DFT results

Crystal  Space group  Case  expt.  Method  Remark  Result
Sn2PbSi5  Pm  -  -  DFT (LDA)  -  SnSi<sub>3</sub>–SnPb<sub>3</sub> mixing energy (R3m endmembers as reference) 71.42 meV per atom
MgO  Fm-3m, no. 225  -  volume = 9.35 Å³/atom (300 K, diffraction)  DFT-PBEsol  -  mean atomic volume 9 Å3/atom
rock-salt CsCl  Fm-3m  (110) surface, 7.3 Å film  CsCl (Pm-3m): ionisation energy = 7.71 eV (photoelectric threshold)  DFT-PBE  -  IP 5.3 eV
ReAg<sub>2</sub>Cl<sub>6</sub>  R-3, no. 148  2D slab, 1 ML  -  rev-vdW-DF2  -  CBM depth below vacuum 5.7 eV
MgSiO<sub>3</sub>  -  slab cut parallel to the (001) plane, thickness ≈ 7 Å, Se substituted for the outermost O  -  HSE06@PBE  -  IP 5.5 eV
luzonite-type In<sub>3</sub>GaAs<sub>4</sub>  P-43m, no. 215  -  -  DFT-PBEsol  -  cell length a 5.982 Å; mass density 5.536 g/cc; average distance from each atom to its closest neighbor 2.543 Å; mean interatomic distance between indium and its 4 nearest neighbouring atoms 2.624 Å
NiPdGe<sub>2</sub>  Pmn2<sub>1</sub>, no. 31  (100) surface, 7.1 Å thick  -  DFT (LDA)  -  calculated E<sub>gap</sub> 0.0 eV
MgAl<sub>3</sub>Si<sub>8</sub>  R-3m, no. 166  -  -  DFT-PBEsol  -  mass density 2.585 g/cc; average distance from each atom to its closest neighbor 2.501 Å; cell length a 7.307 Å; lattice parameter c 13.75 Å; mean interatomic distance between magnesium and its 8 nearest neighbouring atoms 2.775 Å; mean interatomic distance between aluminum and its 8 nearest neighbouring atoms 2.750 Å
In6TeSe3S2  -  sheet  -  DFT-PBEsol  -  IP 6.0 eV
TiGa<sub>3</sub>  Pm-3m, no. 221  V<sub>Ti</sub>[0], 32-atom simulation cell, Ga-rich chemical potentials  -  SevenNet-0 (machine-learned potential)  -  defect formation energy -0.1 eV
Ga<sub>2</sub>TeSe  -  2D slab  -  DFT-PBEsol  -  average distance from each atom to its closest neighbor 2.504 Å; thickness between the outermost atoms 5.125 Å; cell length a 6.753 Å; mean interatomic distance between selenium and its 3 nearest neighbouring atoms 2.482 Å; mean interatomic distance between tellurium and its 3 nearest neighbouring atoms 2.653 Å
BaPbZr<sub>2</sub>O<sub>6</sub>  Pmm2, no. 25  -  -  DFT-PBEsol  doubtful: it includes the strain energy of another functional's geometry  ΔE<sub>f</sub> -3.0 eV per atom